First-principles data

Formula  Symmetry  Case  Functional  Result  lab value
B31 nickel monosilicide  -  -1.6% biaxial strain in the (010) plane  GGA-PBEsol  lattice constant a 5.035 angstrom; cell length b 3.422 angstrom; c 5.418 angstrom; ρ_calc 6.175 g/cm3; average distance from each atom to its closest neighbor 2.259 angstrom; minimum distance from Ni to its nearest neighbors 2.259 angstrom  NiSi (Pnma): a = 5.175, b = 3.332, c = 5.609 Å (diffraction, on the paper's own axes); unstrained NiSi (Pnma): density = 5.99 g/cm³
EuLaNiGa7  P4mm  -  PBE+U  lattice constant a 4.330 angstrom; c 10.68 angstrom  -
Zn5C2Te  P-62m  -1% biaxial strain in the (0001) plane  GGA-PBE  lattice constant a 6.321 angstrom; c 3.882 angstrom; ρ_calc 5.916 g/cm3; average distance from each atom to its closest neighbor 2.109 angstrom; minimum distance from Zn to its nearest neighbors 1.941 angstrom; longest Zn bond length in the first coordination shell 2.055 angstrom  -
Al2BN3  P63mc  at 12 GPa  r²SCAN  lattice constant a 2.901 angstrom; c 14.11 angstrom; ρ_calc 3.449 g/cm3; average distance from each atom to its closest neighbor 1.695 angstrom; minimum distance from N to its nearest neighbors 1.503 angstrom; longest N bond length in the first coordination shell 1.863 angstrom  -
SiGe  P3m1  -  GGA-PBE  lattice constant a 3.952 angstrom; c 19.59 angstrom; ρ_calc 3.787 g/cm3; average distance from each atom to its closest neighbor 2.417 angstrom; minimum Si–neighbor distance d_min 2.383 angstrom  -
Rb2TaNbO6  Pmm2  -  r²SCAN  lattice constant a 4.006 angstrom; cell length b 5.802 angstrom; c 5.827 angstrom; ρ_calc 6.631 g/cm3; average distance from each atom to its closest neighbor 2.095 angstrom; minimum distance from Nb to its nearest neighbors 1.879 angstrom  -
Ag2CuSn  P-6m2  at 4 GPa  r²SCAN  lattice constant a 3.003 angstrom; c 17.77 angstrom; ρ_calc 9.525 g/cm3; average distance from each atom to its closest neighbor 2.754 angstrom; minimum distance from Ag to its nearest neighbors 2.650 angstrom; longest Ag bond length in the first coordination shell 3.055 angstrom  -
NaZnAs  P4/nmm  -  GGA-PBEsol  lattice constant a 4.124 angstrom; c 7.042 angstrom; ρ_calc 4.529 g/cm3; average distance from each atom to its closest neighbor 2.725 angstrom; minimum distance from As to its nearest neighbors 2.570 angstrom; longest As bond length in the first coordination shell 2.570 angstrom  a = 4.176 Å
Ba2MnVO6  Pmm2  -3% biaxial strain in the (001) plane  GGA-PBEsol  lattice constant a 3.797 angstrom; cell length b 7.488 angstrom; c 4.103 angstrom; ρ_calc 6.783 g/cm3; average distance from each atom to its closest neighbor 2.023 angstrom; minimum distance from Mn to its nearest neighbors 1.899 angstrom  -
NaYBi6  P4/mmm  at 3 GPa  GGA-PBEsol  lattice constant a 4.738 angstrom; c 9.839 angstrom; ρ_calc 10.27 g/cm3; average distance from each atom to its closest neighbor 3.350 angstrom; minimum distance from Y to its nearest neighbors 3.350 angstrom; longest Y bond length in the first coordination shell 3.414 angstrom  -
Sc2FeIr5B2  P4/mbm  -  GGA-PBE  lattice constant a 9.369 angstrom; c 3.076 angstrom  a = 9.373 Å (X-ray diffraction)
HfZr3Nb2N6  P3m1  -  GGA-PBEsol  lattice constant a 3.179 angstrom; c 15.47 angstrom; ρ_calc 8.855 g/cm3; average distance from each atom to its closest neighbor 2.233 angstrom; minimum distance from Hf to its nearest neighbors 2.231 angstrom; longest Hf bond length in the first coordination shell 2.232 angstrom  -